crystal  symmetry  system  theory  remark  result  experiment
InAs  P63/mmc  -  PET-MAD-S 1.6 (machine-learned potential)  -  mean atomic volume 23.3 A^3/atom  InAs (F-43m): volume = 27.79 Å³/atom (diffraction)
AlIn₂ScO₆  No. 146  at a pressure of 5 GPa  HSE06  -  calculated direct band gap 4.866 eV  -
Sn₂Zn₃Pt₃  No. 6  -0.8% strain applied along the [010] axis  SevenNet-0 (machine-learned potential)  -  mean atomic volume 19.0 A^3/atom  -
SnTiZr₂S₈  No. 10  +1.5% strain applied along the [100] axis  LDA  -  N(E) within ~0.4 eV of E_F 0.154 states/eV per atom; strain energy per atom 1.904 meV per atom; axial stress under uniaxial loading (tensile positive) 1.909 GPa  -
BiSbTe  No. 156  uniaxial [1-100] strain of +4.5%, laterally clamped  PBEsol  doubtful  strain energy per atom 13.56 meV per atom  -
MgN₂  No. 139  -  RPBE  -  mean atomic volume 10.5 A^3/atom  -
Pt₂ZnCdF₁₂  No. 2  -  PBE  -  formation energy per atom -1.70 eV per atom  -
Ga₂ScYO₆  No. 164  -  r²SCAN  -  volumetric mass density 5.226 g/cm^3; ⟨d_NN⟩ 1.985 Å; a-axis length 3.404 Å; lattice parameter c 11.70 Å; mean bond length between the Ga site and its 5 nearest neighbours 1.947 Å  -
InCuB₂C₂  No. 164  -  PET-OMat-S (machine-learned potential)  -  mean atomic volume 10.6 A^3/atom  -
ordered Sc₀.₂₅Al₀.₇₅N  No. 8  -  PBEsol  -  m_e* 0.31 mₑ  -
KLaIrO4  I4mm  -  PBEsol  -  calculated band-gap energy 0.00 eV  -
NbAsI  No. 187  keeping the NbPI lattice  rev-vdW-DF2  -  N(E) within ~0.2 eV of E_F 1.218 states/eV per atom  -
Cd2OS  P3m1  +2.4% biaxial strain in the (0001) plane  PBEsol  -  mean atomic volume 20.5 A^3/atom  -
AgCoV  No. 44  +1.5% equibiaxial strain in (001)  PBE  doubtful  a-axis length 3.011 Å; lattice parameter b 3.164 Å; lattice parameter c 8.877 Å; volumetric mass density 8.551 g/cm^3; ⟨d_NN⟩ 2.505 Å; shortest bond length from Co to its first coordination sphere 2.405 Å  -
InAgClBr  No. 38  uniaxial [100] strain of -1.5%, laterally clamped  LDA  -  calculated band-gap energy 0.86 eV  -
Y3Si6N11  P4bm  +3% biaxial strain in the (001) plane  MACE-MPA-0+D3(BJ) (machine-learned potential)  -  strain energy per atom 22.77 meV per atom; average in-plane stress (σ_xx + σ_yy)/2 (tensile > 0) 9.881 GPa  -
zinc-blende GaSb  F-43m  -  PBEsol  -  a-axis length 6.112 Å; volumetric mass density 5.571 g/cm^3; ⟨d_NN⟩ 2.647 Å; shortest bond length from Sb to its first coordination sphere 2.647 Å; longest Sb–neighbour distance in the first coordination sphere 2.647 Å  a = 6.09 Å (cubic, single crystal), density = 5.613 g/cm³ (cubic, 298 K)
ordered Cs₀.₅Li₀.₅I  No. 164  -  PBEsol  -  second-order elastic constant C33 39.63 GPa; second-order elastic constant C44 10.56 GPa; VRH Poisson's ratio 0.313; aggregate compressional wave velocity V_P 2.373 km s⁻¹; aggregate shear-wave velocity V_S 1.238 km s⁻¹; elastic Debye temperature θ_D 121.4 K  -
Ga₂B₂AsPSb₂  No. 6  -  PET-OMat-S+D3(BJ) (machine-learned potential)  -  VRH shear modulus G 42.19 GPa; Young's modulus (Voigt–Reuss–Hill average) 107.7 GPa; VRH Poisson's ratio 0.276; empirical Vickers hardness estimate 6.371 GPa; aggregate compressional wave velocity V_P 5.035 km s⁻¹; aggregate shear-wave velocity V_S 2.802 km s⁻¹  -
ordered In₀.₇₅Ga₀.₂₅Te  No. 156  -  r2SCAN+D3(BJ)  without LO-TO splitting  highest optical phonon frequency at Γ 247 cm-1  -
SiSCl₂  No. 12  -  rVV10  -  formation energy per atom -0.35 eV per atom  -
ZnLaSbSe  No. 129  -  PBE  -  bulk modulus B_0 36 GPa  -
Cd₂MgTe₃  No. 156  +2.4% strain applied along the [11-20] axis  PBEsol  -  mean strain normal to the load axis -0.841 %  -
NbW₂CN₂  No. 156  -  PET-OMAD-S (machine-learned potential)  without LO-TO splitting  highest optical phonon frequency at Γ 693 cm-1  -